DFT results

With SevenNet-0 (machine-learned potential), we obtain for Ni4GeSi3 [Pm] (+0.5% uniaxial strain along [100]) a volume per atom of 12.6 Å³/atom. Calculations on GeSi2O6 [C222] (-1% uniaxial strain along [001]) with rigid-ion Morse (force field) yield a volume per atom of 14.9 Å³/atom. In experiments on unstrained Ta (Im-3m), the volume is 18.01 Å³/atom (diffraction). With TPSS, we obtain for body-centered cubic tantalum (under biaxial strain of +4.5% in the (110) plane) a volume per atom of 18.7 Å³/atom. In experiments on BaZnF4 (Cmc21), the volume is 14.79 Å³/atom (50 K, diffraction). Calculations on barium zinc fluoride (BaZnF4) [Cmc21, orthorhombic] with r²SCAN+rVV10 yield a volume per atom of 14.5 Å³/atom. With PBEsol, we obtain for ordered W0.5Mo0.5O3 [P4/n, tetragonal] (+2% strain applied along the [100] axis) a volume per atom of 13.7 Å³/atom. Calculations on PbGaAlTe4 [I222, orthorhombic] with MACE-MPA-0 (machine-learned potential) yield a volume per atom of 33.0 Å³/atom. Calculations on La3Ge2N3O4 [I-4m2] with SevenNet-0 (machine-learned potential) yield a volume per atom of 13.0 Å³/atom. Calculations on Zn2CrGaO5 [P63/mmc, hexagonal] with PBE+U yield a volume per atom of 11.4 Å³/atom. In the lab, unstrained C (Fd-3m) shows a volume of 5.67 Å³/atom (323 K, diffraction). With Tersoff (force field), we obtain for 4H diamond (C) [P63/mmc] (+0.8% uniaxial strain along [0001]) a volume per atom of 5.7 Å³/atom. Calculations on Ti5SnN6 [C2/m] (+4.5% biaxial strain in the (001) plane) with GFN1-xTB (tight binding) yield a volume per atom of 9.3 Å³/atom. With PBE, we obtain for InGaSTe [Pm] (+0.8% biaxial strain in the (001) plane) a volume per atom of 31.3 Å³/atom. Calculations on SbAlPAs [R3m, rhombohedral] with LDA yield a volume per atom of 25.9 Å³/atom. With LDA, we obtain for Y6InGaN8 [C2/m] a volume per atom of 13.2 Å³/atom. In experiments on SiO2 (P3221) at ambient pressure, the volume is 12.56 Å³/atom (diffraction). With Tersoff (force field), we obtain for SiO2 [P6322] (at 8 GPa) a volume per atom of 15.1 Å³/atom. Calculations on ordered In0.5Ga0.5As0.5Sb0.5 [P3m1, trigonal] with PBE yield a volume per atom of 29.9 Å³/atom. Calculations on FePd2Pt [Pmmm, orthorhombic] (+0.8% strain applied along the [010] axis) with SevenNet-l3i5 (machine-learned potential) yield a volume per atom of 14.7 Å³/atom. With PET-OMat-S (machine-learned potential), we obtain for ordered Sn0.375Ge0.625 [Pm, monoclinic] a volume per atom of 28.6 Å³/atom. With SevenNet-l3i5 (machine-learned potential), we obtain for Au2C3I [R-3m, rhombohedral] a volume per atom of 15.5 Å³/atom. With PBEsol, we obtain for TiNi2Cu [Fm-3m, cubic] a volume per atom of 11.8 Å³/atom. Calculations on ordered Hf0.5Zr0.5W0.5Mo1.5 [R3m, rhombohedral] (under biaxial strain of +1.5% in the (0001) plane) with PBEsol yield a volume per atom of 18.0 Å³/atom. With PET-OMAD-S (machine-learned potential), we obtain for ordered MgGe0.5Si0.5N2 [I-4, tetragonal] (pressure: 5 GPa) a volume per atom of 10.9 Å³/atom. With WC, we obtain for lanthanum yttrium oxide (LaYO3) [P3m1, trigonal] a volume per atom of 14.7 Å³/atom. With PBE, we obtain for ordered Hf0.5Ti0.5WO4 [Pmmm, orthorhombic] (under biaxial strain of -2.4% in the (010) plane) a volume per atom of 11.2 Å³/atom. As measured, Sn (I41/amd) has a volume of 27.05 Å³/atom (diffraction). Calculations on simple cubic tin with LDA yield a volume per atom of 27.0 Å³/atom.